We ran GW (G₀W₀@PBE) on Sb2SeTe2 (No. 160) and found that its computed minimum vertical band gap is 0.237 eV. When Sb2SeTe2 (alloy, R-3m) is measured, the band gap is 0.38 eV (4.2 K, infrared transmission).
We ran PBE+D3(BJ) on Al6Te2Se3S (No. 8) and found that its computed band gap is 1.07 eV.
When TiWO4 (No. 65) is calculated with CHGNet 0.3.0 (machine-learned potential) (remark: doubtful: it relaxed to a cell whose proportions differ from the given one's by over 8%; without LO-TO splitting), the ω_max(Γ) is 502 1/cm.
We ran PBE on AuAgCd2 (No. 225) and found that its volume per atom is 19.3 A^3/atom. In experiments on it, the volume is 18.35 Å³/atom (diffraction).